DFT results

* TiNbCN (space group P2/m), on the lattice of VTiCN: DFT-PBEsol density of states within about 0.2 eV of the Fermi level 0.291 states/eV per atom
* potassium hexafluoroplatinate(IV) (K2PtF6) (space group Fm-3m): PET-MAD-S 1.6 (machine-learned potential) (remark: without LO-TO splitting) highest zone-center phonon frequency 596 cm⁻¹
* MgGaTlSe2Te2 (space group C2): PET-MAD-S 1.6 (machine-learned potential) lowest optical phonon at the zone centre (negative if imaginary) 55.24 cm⁻¹
* ZrAg3NaSe4 (space group P-43m): PET-OMat-S+D3(BJ) (machine-learned potential) formation energy -0.6 eV per atom
* CsI2 (space group C2/m): HSEsol volume 54 Å³ per atom
* GaAuBa4 (space group P4/mmm): MACE-MPA-0 (machine-learned potential) formation energy -0.4 eV per atom
* CuSrCl4 (space group I4/mcm): LDA+U (remark: not the ground state) net magnetic moment 0.2 μB per atom
* ordered AgSe0.25S0.75 (space group Pm): r2SCAN-L formation energy -0.1 eV per atom
* Y2GeS (space group R-3m): DFT (LDA) lowest optical phonon at the zone centre (negative if imaginary) 141.3 cm⁻¹
* defect chalcopyrite manganese gallium selenide, -1.2% biaxial strain in the (001) plane: v2-sregTM net magnetic moment 0.7 μB per atom
* AgAl3Sb2Te2 (space group P-4m2): DFT-PBEsol elastic constant C13 41.73 GPa, elastic constant C33 71.99 GPa, elastic constant C44 26.52 GPa, Poisson's ratio (Hill average) 0.317, longitudinal speed of sound in a polycrystal 4.087 km/s, transverse speed of sound in a polycrystal 2.114 km/s
* AlAg2Au2 (space group I4/mmm), on the lattice of Pd2Ag2Al: DFT-r2SCAN mean distance to the nearest neighbour 2.695 Å, mean distance from the Au site to its 13 nearest neighbours 2.839 Å
* ordered AlAs0.4P0.6 (space group R3m), +1.5% biaxial strain in the (0001) plane: DFT-PBEsol volume 22 Å³ per atom
* ordered Ba0.5Ca0.5AgTeF (space group P4mm): DFT-r2SCAN density 6.187 g/cm³, mean distance to the nearest neighbour 2.692 Å, lattice constant a 4.338 Å, lattice constant c 9.790 Å, mean distance from the Ca site to its 4 nearest neighbours 2.435 Å
* NbCdGa2 (space group P4/mmm): PBEsol+DMFT largest lasting moment of a d shell in the paramagnet 0.201 μB, largest instantaneous moment of a d shell 1.754 μB, mass enhancement of the quasiparticles 1.118
* Pd3PtW2 (space group Pmm2): DFT-PBEsol bulk modulus 284 GPa
* AlNH2 (space group Cm): RS-DDH calculated smallest direct gap 6.645 eV
* Pt3CaB (space group P-6m2): DFT-PBEsol (remark: without LO-TO splitting) highest zone-center phonon frequency 549 cm⁻¹
* perovskite potassium tantalate: DFT-r2SCAN (remark: without LO-TO splitting) highest zone-center phonon frequency 531 cm⁻¹ [observed: highest zone-centre phonon = 838 cm⁻¹ (cubic perovskite, 295 K, infrared reflectance)]
* L12 Ir3Nb, +0.75% biaxial strain in the (001) plane: DFT-PBEsol volume 15 Å³ per atom [observed: unstrained Ir3Nb (Pm-3m): volume = 14.72 Å³/atom (diffraction)]
* Zn8Ni (space group I4/mmm): HSE03 calculated band gap 0.0 eV
* GaAgC4N4 (space group P-43m): DFT-PBEsol lowest optical phonon at the zone centre (negative if imaginary) 45.09 cm⁻¹, mean electronic relative permittivity 2.413, long-wavelength refractive index (mean over directions) 1.553, birefringence (extraordinary less ordinary index) 0.000
* GaBaSr2 (space group P4mm): DFT-r2SCAN density 3.585 g/cm³, mean distance to the nearest neighbour 3.577 Å, lattice constant a 4.091 Å, lattice constant c 10.58 Å, mean distance from the Ga site to its 8 nearest neighbours 3.435 Å
* Rb2AsF5 (space group I4mm): SCAN+rVV10 (remark: doubtful) hole mass (harmonic mean over directions) 5.856 m_e